LiMgAs (F$\bar{4}$3m, cubic) by GW (G₀W₀@PBE) => calculated energy gap 2.03 eV
strontiofluorite (strontium fluoride) by HSE06@PBE => calculated energy gap 9.13 eV
zinc-blende BeSe (F-43m) by GW (G₀W₀@PBE) => calculated energy gap 3.81 eV [lab value: band gap = 4.0 eV]
B2 RuHf (Pm$\bar{3}$m, cubic) by DFT (PBEsol) => calculated energy gap 0.00 eV
Sr$_{2}$CaNSb (P4/mmm, tetragonal) by DFT (PBEsol) (remark: doubtful: the gap is so narrow that the bands may be crossed or inverted) => calculated energy gap 0.05 eV
CuAu-ordered In$_{0.5}$Ga$_{0.5}$Sb, at the lattice parameters of InAlSb$_{2}$ by DFT (LDA) => calculated energy gap 0.00 eV [lab value: unstrained In0.5Ga0.5Sb (alloy, F-43m): band gap = 0.43 eV]
zincblende boron arsenide, +2.25% (001) biaxial strain, out-of-plane dimension fixed by GFN1-xTB (tight binding) => calculated energy gap 1.11 eV [lab value: unstrained BAs (cubic (zinc blende), F-43m): band gap = 1.82 eV (single crystal, 300 K, UV-visible absorption)]
zinc-blende CdTe (F-43m), +1.5% biaxial strain in the (001) plane, other dimensions held by HSE06@PBE => calculated energy gap 1.32 eV [lab value: unstrained CdTe (cubic, F-43m): band gap = 1.44 eV (direct)]